According to r2SCAN+D3(BJ), CdZnS2 in Pmn21 has a cell volume per atom of 21.9 Å³/atom.
At the r2SCAN+SOC level, NaAlSe2 in I4/mcm, tetragonal shows an E_f of -1.20 eV atom⁻¹.
Measurements on Ti2Sn (P63/mmc) find a volume of 17.81 Å³/atom (diffraction). At the vdW-DF3-opt2 level, Ti2Sn in P63/mmc, hexagonal shows a cell volume per atom of 18.0 Å³/atom.
At the DFT (PBEsol) level, hexagonal VB2 shows an average DOS within approximately ±0.4 eV of the Fermi level of 0.387 states/eV per atom.
At the HSE06 hybrid DFT level, BiInSb2Se6 in Imm2 shows a cell volume per atom of 26.2 Å³/atom.
At the DFT (PBEsol) level, Rb2AgInCl6 double perovskite shows a lowest q = 0 optical phonon frequency ν_opt (minus sign if imaginary) of -44.59 cm^-1 and a n_e − n_o of 0.000.
At the r2SCAN meta-GGA level, V3Pb in Cmcm, orthorhombic shows an average DOS within approximately ±0.2 eV of the Fermi level of 0.883 states/eV per atom.
According to AM05, CdHg6Te7 in R3m (remark: doubtful: it includes the strain energy of another functional's geometry) has an E_f of -0.22 eV atom⁻¹.
At the DFT (PBEsol) level, In2GeTe in I-42d, tetragonal (-0.8% equibiaxial strain in (001)) shows a computed E_g of 0.00 eV.
Experiment gives Mn (P4132) a band gap of 0 eV (a metal, no gap). According to HSE06 hybrid DFT, hcp Mn has a computed E_g of 0.00 eV.
At the AM05 level, ZrSi2CGe2 in Imm2, orthorhombic (+3% equibiaxial strain in (100)) shows an average DOS within approximately ±0.2 eV of the Fermi level of 0.325 states/eV per atom.
According to HISS, Ba4MgZn in P4/mmm, tetragonal has a B_0 of 13 GPa.
At the DFT-LDA level, Mg2Al2S3Te2 in P-3m1, trigonal shows an average electron effective mass of 0.34 mₑ.
At the r2SCAN+rVV10 level, PbSi3C3Sn in Pm, monoclinic (+2% (001) biaxial strain, out-of-plane dimension fixed) shows an average DOS within approximately ±0.2 eV of the Fermi level of 0.286 states/eV per atom, an E_strain of 10.20 meV/atom and a half-trace of the in-plane stress tensor (compression negative) of 4.914 GPa.
At the DFT-LDA level, TlK4CuO2S in P4/mmm, tetragonal shows a B_0 of 34 GPa.
According to r2SCAN meta-GGA, Zr2AgAl in I4/mmm has a ρ_0λ within the basal plane of 9.618 10⁻¹⁶ Ω m².